beta-cristobalite SiO2 (I-42d) (-2% uniaxial strain along [001]) was studied in GW (G0W0@PBE), where its theoretical direct gap E_g,dir equals 8.970 eV. In the lab, unstrained SiO2 (P42/mnm) shows an optical gap of 8.75 eV (single crystal, 290 K, optical absorption threshold).
Within PBE0, wurtzite cadmium selenide is found to have a theoretical direct gap E_g,dir of 2.055 eV. Experimentally, CdSe (P63mc) has a band gap of 1.75 eV (hexagonal).
calcium acetylide-I (I4/mmm) ([110] axis strained uniaxially by -3%) was studied in PW91, where its theoretical direct gap E_g,dir equals 2.218 eV.
tetragonal ordered In0.5Al0.5P (P-4m2) was studied in optB88-vdW, where its theoretical direct gap E_g,dir equals 1.503 eV. Experiment gives In0.5Al0.5P (zincblende random alloy, F-43m) a smallest direct gap of 2.6 eV (film, low-temperature optical absorption).
wurtzite zinc sulphide ([0001] axis strained uniaxially by +1.6%) was studied in LDA, where its theoretical direct gap E_g,dir equals 2.331 eV. In the lab, unstrained ZnS (2H, P63mc) shows a band gap of 3.91 eV (2 K, gap at Gamma).
rhombohedral ZrSiC2 (R3m) was studied in HSE06@PBE, where its theoretical direct gap E_g,dir equals 1.793 eV.
Within GW (G0W0@PBE), cubic HgF2 (mercury(II) fluoride) (Fm-3m) is found to have a theoretical direct gap E_g,dir of 2.666 eV.
Within GW (G0W0@PBE), cassiterite (stannic oxide) is found to have a theoretical direct gap E_g,dir of 2.411 eV. As measured, it has a band gap of 3.7 eV (n-type).
cubic RbBr (rubidium bromide) (Fm-3m) (in the RbCl lattice) was studied in PBE+D3, where its theoretical direct gap E_g,dir equals 4.591 eV. As measured, unstrained RbBr (rocksalt, Fm-3m) has a band gap of 7.4 eV.
Mg2STe (P-4m2) was studied in PBE, where its theoretical direct gap E_g,dir equals 1.804 eV.
cubic NaI (sodium iodide) (Fm-3m) (at a pressure of 2 GPa) was studied in GW (G0W0@PBE), where its theoretical direct gap E_g,dir equals 5.860 eV. When NaI (Fm-3m) at ambient pressure is measured, the band gap is 5.9 eV (300 K, Tl-activated scintillator).
Within PBEsol, w-boron nitride (P63mc) (at a pressure of 6 GPa) is found to have a theoretical direct gap E_g,dir of 8.272 eV. As measured, BN (hexagonal (layered), P63/mmc) has a smallest direct gap of 6.42 eV (film, 300 K, photocurrent excitation spectroscopy).
InP (indium(III) phosphide) (+2.4% axial strain along [111] at fixed cross-section) was studied in HSE03, where its theoretical direct gap E_g,dir equals 1.073 eV. As measured, unstrained InP (F-43m) has a band gap of 1.35 eV (300 K).
ZnSe (zinc(II) selenide) was studied in PBEsol+SOC, where its theoretical direct gap E_g,dir equals 1.103 eV. As measured, it has a band gap of 2.67 eV (zincblende).
antifluorite lithium sulphide ((111) biaxial strain, ε = +2.4%) was studied in GW (G0W0@PBE), where its theoretical direct gap E_g,dir equals 5.772 eV.
Within revPBE+D3(BJ), trigonal Al2InP2As (P3m1) is found to have a theoretical direct gap E_g,dir of 1.819 eV.
Within HSE06, tetragonal Al2BP3 (I-4m2) ([100] axis strained uniaxially by +1%) is found to have a theoretical direct gap E_g,dir of 1.716 eV.
Mg3NF3 (Pm-3m) (+2.4% biaxial strain in the (111) plane) was studied in HSE06@PBE, where its theoretical direct gap E_g,dir equals 4.845 eV.
Within HSE06, berndtite (tin(IV) sulfide) (P-3m1) ((0001) biaxial strain, ε = -1%) is found to have a theoretical direct gap E_g,dir of 2.672 eV. Experiment gives unstrained SnS2 (P-3m1) a smallest direct gap of 2.88 eV (optical measurement).
rhombohedral HgBaO2 (R-3m) was studied in GW (G0W0@PBE), where its theoretical direct gap E_g,dir equals 4.454 eV.
orthorhombic Al2InP3 (Imm2) (in the GaAl2P3 lattice) was studied in HSE06@PBE, where its theoretical direct gap E_g,dir equals 2.230 eV.
Within PBEsol, wurtzite beryllia (P63mc) is found to have a theoretical direct gap E_g,dir of 7.469 eV. Measurements on BeO (P63mc) find a band gap of 10.63 eV (wurtzite, 77 K, direct).
Within GFN1-xTB (tight binding), wurtzite boron phosphide (P63mc) (at a pressure of 8 GPa) is found to have a theoretical direct gap E_g,dir of 2.594 eV. In the lab, BP (F-43m) shows a smallest direct gap of 4.25 eV (film, photo- and electroreflectance).
Within GW (G0W0@PBE), trigonal ZnSiN2 (zinc silicon nitride) (P3m1) is found to have a theoretical direct gap E_g,dir of 1.995 eV.
Within GW (G0W0@PBE), AlN (aluminum nitride) (at a pressure of 3 GPa) is found to have a theoretical direct gap E_g,dir of 5.792 eV. In the lab, AlN (wurtzite, P63mc) at ambient pressure shows a band gap of 6.2 eV (300 K, direct).
rhombohedral HgBr2 (mercury(II) bromide) (R-3m) was studied in LDA, where its theoretical direct gap E_g,dir equals 1.660 eV. Experimentally, HgBr2 (Cmc21) has a band gap of 3.5 eV (end member of Hg(Br,I)2 series).
tetragonal ordered Mg0.5Hg0.5S (P-4m2) was studied in WC, where its theoretical direct gap E_g,dir equals 1.049 eV.
Within HSE06@PBE, calcite-type zinc carbonate is found to have a theoretical direct gap E_g,dir of 6.856 eV.
Within r2SCAN, half-Heusler ZrCoSb (F-43m) (on the lattice of ZrCoBi) is found to have a theoretical direct gap E_g,dir of 1.822 eV.
Within GW (G0W0@PBE), GaAl3P2As2 (P-4m2) is found to have a theoretical direct gap E_g,dir of 2.070 eV.
Within GW (G0W0@PBE), cubic ZnO (zinc(II) oxide) (F-43m) ((111) biaxial strain, ε = -3%) is found to have a theoretical direct gap E_g,dir of 1.808 eV. When unstrained ZnO (zinc blende, F-43m) is measured, the band gap is 3.27 eV.
Within HSE06@PBE, BeZnSe2 (R3m) (+1% biaxial strain in the (0001) plane) is found to have a theoretical direct gap E_g,dir of 3.374 eV.